compound & symmetry & system & functional & remark & result & experimental value \\
\hline
Ba2FeTaO6 & P4/mmm & - & PET-OMat-S (machine-learned potential) & not the ground state & C44 96.50 GPa; VRH Poisson's ratio 0.235; vL (polycrystal) 6.035 km/s; polycrystalline transverse sound velocity 3.551 km/s; Debye temperature from elastic constants 487.5 K & - \\
antifluorite sodium selenide & - & -1% uniaxial strain along [001] & PBE & without LO-TO splitting & highest Γ-point phonon frequency 183 cm^-1 & - \\
AlBN2 & P3m1 & at 8 GPa & PBEsol & - & mean atomic volume 8.0 Å³/atom & - \\
Na2FeO4 (sodium ferrate) & Cmcm & - & PBE & without LO-TO splitting & highest Γ-point phonon frequency 874 cm^-1 & - \\
PbSiCS & R3m & at 2 GPa & r2SCAN & - & theoretical smallest valence-to-conduction band gap at the same k-point 0.836 eV & - \\
Au3Al2GaS6 & Cm & - & PBEsol & - & formation enthalpy -0.40 eV/atom & - \\
Pb2TiHfO6 & P4/mmm & - & r2SCAN & - & orientationally averaged effective hole mass (harmonic average) 0.473 m₀ & - \\
MgCd2ZnS4 & P3m1 & P3m1 order with 20% unlike pairs & PBEsol & - & formation enthalpy -0.86 eV/atom & - \\
NiSnO3 (nickel stannate) & R-3 & - & PBE & - & electron effective mass 0.24 m₀ & - \\
GeSi4C4Sn & P3m1 & +0.75% biaxial strain in the (0001) plane & GFN1-xTB (tight binding) & - & density of states N(E) averaged over approximately EF ± 0.2 eV 0.325 states/eV per atom; total energy per atom referenced to zero strain 1.788 meV/atom; mean in-plane stress σ∥ (positive = tensile) 2.774 GPa & - \\
TaWC2 & P4/mmm & +3.6% biaxial strain in the (100) plane & r2SCAN & - & unit cell dimension c 4.591 Å; ρ 14.28 g cm⁻³; mean nearest-neighbour (NN) spacing 2.221 Å; distance from carbon to the closest atom in its first coordination shell 2.221 Å; longest C–X distance (X = first-shell neighbor) 2.295 Å; relative change in the (100) interplanar spacing -2.275 % & - \\
NbSSe & P-3m1 & P-3m1 order with 10% unlike pairs & LDA & - & theoretical band gap 0.00 eV & - \\
Mn3HgSTe3 & P3m1 & - & PBE & - & total magnetic moment per atom 1.85 μB/atom & - \\
FePtNi6 & P4/mmm & +2% uniaxial strain along [100] & EAM (force field) & - & total energy per atom referenced to zero strain 1.600 meV/atom; longitudinal stress in uniaxial tension (+) or compression (−) 2.347 GPa & - \\
Mn2SSe & P-6m2 & at 20 GPa & PBEsol & - & mean atomic volume 12.2 Å³/atom & - \\
In2Al & I4/mmm & - & optB88-vdW & - & theoretical band gap 0.00 eV & - \\
In3GaSe3S & - & 2D slab, +1.2% biaxial strain in its plane & vdW-DF2 & - & theoretical smallest valence-to-conduction band gap at the same k-point 1.331 eV & - \\
HfZrO4 (HZO) & Pmmn & +1.5% biaxial strain in the (001) plane & PBE0@PBE & - & theoretical band gap 6.70 eV & - \\
ZnHF & F-43m & - & PBE & doubtful & lowest zone-center optical phonon frequency (negative if imaginary) 119.2 cm^-1 & - \\
TiWO5 & Pmm2 & +0.8% uniaxial strain along [010] & PBE & - & mean atomic volume 13.6 Å³/atom & - \\
GdIrC4 & Pbam & - & PBE+U & - & maximum local spin moment 6.890 μ_B & - \\
ZrTa2C3 & C2/m & +1.5% biaxial strain in the (001) plane & MACE-MPA-0 (machine-learned potential) & - & mean atomic volume 12.0 Å³/atom & - \\
Hg2SeTe & R3m & - & Stillinger-Weber (force field) & without LO-TO splitting & highest Γ-point phonon frequency 206 cm^-1 & - \\
In5PAs4 & R3m & - & LDA & - & formation enthalpy -0.21 eV/atom & - \\
Cs3CoF6 & Fm-3m & - & PBE & not the ground state & mean atomic volume 22.0 Å³/atom & - \\
InSn & Pm-3m & - & SevenNet-0 (machine-learned potential) & - & relative energy E_rel (reference: C222 structure) -0.17 meV/atom & - \\
TaNbMo2O11 & R3m & - & r²SCAN+rVV10 & doubtful: it includes the strain energy of another functional's geometry & formation enthalpy -2.52 eV/atom & - \\
1T-HfSe2 & P-3m1 & -0.5% uniaxial strain along [11-20] & rev-vdW-DF2 & - & theoretical band gap 0.44 eV & unstrained HfSe2 (P-3m1): band gap = 1.1 eV \\
Zn2SSe & P3m1 & - & PBE & - & mean atomic volume 21.8 Å³/atom & - \\
CsCl-type AuZn & - & - & PET-OMAD-S (machine-learned potential) & without LO-TO splitting & highest Γ-point phonon frequency 143 cm^-1 & - \\
AlInGa2S6 & R3 & +5.4% shear strain between [0001] and [1-100] & PBE+D3(BJ) & - & orientationally averaged effective hole mass (harmonic average) 0.730 m₀ & - \\
Li2SiO3 (lithium metasilicate) & Cmc2_1 & - & rigid-ion Morse (force field) & - & mean atomic volume 10.0 Å³/atom & volume = 9.83 Å³/atom (298 K, diffraction) \\